Calculated properties

In2GeTe in I-42d by r2SCAN+rVV10 → phononic thermal conductivity κph parallel to the crystallographic a axis at 300 K from the BTE at the r2SCAN level 5.66 W m-1 K-1, κL along b at 300 K (r2SCAN, phonon BTE) 5.66 W m-1 K-1, lattice thermal conductivity along the c axis at 300 K (BTE, r2SCAN) 4.91 W m-1 K-1, Λ at κ_cum/κL = 0.5 (r2SCAN phonon BTE, 300 K) 96.0 nm, isotopically pure average lattice thermal conductivity at 300 K (r2SCAN, BTE) 5.47 W m-1 K-1, Γ_4ph/Γ_total of heat-carrying phonons at 300 K (r2SCAN, BTE) 22.9 %
Ca2SrO3 in P-3m1, #164 by r²SCAN → phononic thermal conductivity κph parallel to the crystallographic a axis at 300 K from the BTE at the r2SCAN level 9.52 W m-1 K-1, κL along b at 300 K (r2SCAN, phonon BTE) 9.52 W m-1 K-1, lattice thermal conductivity along the c axis at 300 K (BTE, r2SCAN) 8.28 W m-1 K-1, Λ at κ_cum/κL = 0.5 (r2SCAN phonon BTE, 300 K) 31.7 nm, isotopically pure average lattice thermal conductivity at 300 K (r2SCAN, BTE) 9.19 W m-1 K-1, Γ_4ph/Γ_total of heat-carrying phonons at 300 K (r2SCAN, BTE) 6.4 %
chalcopyrite silver aluminum telluride by r²SCAN → phononic thermal conductivity κph parallel to the crystallographic a axis at 300 K from the BTE at the r2SCAN level 1.65 W m-1 K-1, κL along b at 300 K (r2SCAN, phonon BTE) 1.65 W m-1 K-1, lattice thermal conductivity along the c axis at 300 K (BTE, r2SCAN) 1.58 W m-1 K-1, Λ at κ_cum/κL = 0.5 (r2SCAN phonon BTE, 300 K) 67.2 nm, isotopically pure average lattice thermal conductivity at 300 K (r2SCAN, BTE) 1.63 W m-1 K-1, Γ_4ph/Γ_total of heat-carrying phonons at 300 K (r2SCAN, BTE) 24.0 %
pyrite-type zinc diselenide by r2SCAN+rVV10 → phononic thermal conductivity κph parallel to the crystallographic a axis at 300 K from the BTE at the r2SCAN level 1.67 W m-1 K-1, κL along b at 300 K (r2SCAN, phonon BTE) 1.67 W m-1 K-1, lattice thermal conductivity along the c axis at 300 K (BTE, r2SCAN) 1.67 W m-1 K-1, Λ at κ_cum/κL = 0.5 (r2SCAN phonon BTE, 300 K) 12.9 nm, isotopically pure average lattice thermal conductivity at 300 K (r2SCAN, BTE) 1.68 W m-1 K-1, Γ_4ph/Γ_total of heat-carrying phonons at 300 K (r2SCAN, BTE) 11.2 %
Nb2CaO4 in Pbcm, #57 by r²SCAN → phononic thermal conductivity κph parallel to the crystallographic a axis at 300 K from the BTE at the r2SCAN level 34.63 W m-1 K-1, κL along b at 300 K (r2SCAN, phonon BTE) 11.46 W m-1 K-1, lattice thermal conductivity along the c axis at 300 K (BTE, r2SCAN) 32.09 W m-1 K-1, Λ at κ_cum/κL = 0.5 (r2SCAN phonon BTE, 300 K) 68.7 nm, isotopically pure average lattice thermal conductivity at 300 K (r2SCAN, BTE) 26.56 W m-1 K-1, Γ_4ph/Γ_total of heat-carrying phonons at 300 K (r2SCAN, BTE) 3.1 %
Cd3Mg2Se5 in I-4m2, #119 by r²SCAN → phononic thermal conductivity κph parallel to the crystallographic a axis at 300 K from the BTE at the r2SCAN level 6.06 W m-1 K-1, κL along b at 300 K (r2SCAN, phonon BTE) 6.06 W m-1 K-1, lattice thermal conductivity along the c axis at 300 K (BTE, r2SCAN) 4.31 W m-1 K-1, Λ at κ_cum/κL = 0.5 (r2SCAN phonon BTE, 300 K) 84.0 nm, isotopically pure average lattice thermal conductivity at 300 K (r2SCAN, BTE) 5.61 W m-1 K-1, Γ_4ph/Γ_total of heat-carrying phonons at 300 K (r2SCAN, BTE) 21.0 %
AlSc3O6 in R-3, #148 by r²SCAN → phononic thermal conductivity κph parallel to the crystallographic a axis at 300 K from the BTE at the r2SCAN level 18.21 W m-1 K-1, κL along b at 300 K (r2SCAN, phonon BTE) 18.21 W m-1 K-1, lattice thermal conductivity along the c axis at 300 K (BTE, r2SCAN) 16.09 W m-1 K-1, Λ at κ_cum/κL = 0.5 (r2SCAN phonon BTE, 300 K) 60.2 nm, isotopically pure average lattice thermal conductivity at 300 K (r2SCAN, BTE) 17.51 W m-1 K-1, Γ_4ph/Γ_total of heat-carrying phonons at 300 K (r2SCAN, BTE) 2.3 %
chalcopyrite copper gallium sulfide by r²SCAN → phononic thermal conductivity κph parallel to the crystallographic a axis at 300 K from the BTE at the r2SCAN level 10.58 W m-1 K-1, κL along b at 300 K (r2SCAN, phonon BTE) 10.58 W m-1 K-1, lattice thermal conductivity along the c axis at 300 K (BTE, r2SCAN) 12.00 W m-1 K-1, Λ at κ_cum/κL = 0.5 (r2SCAN phonon BTE, 300 K) 217.6 nm, isotopically pure average lattice thermal conductivity at 300 K (r2SCAN, BTE) 11.13 W m-1 K-1, Γ_4ph/Γ_total of heat-carrying phonons at 300 K (r2SCAN, BTE) 13.6 % [measured: thermal conductivity 9.3 W/(m K) (295 K)]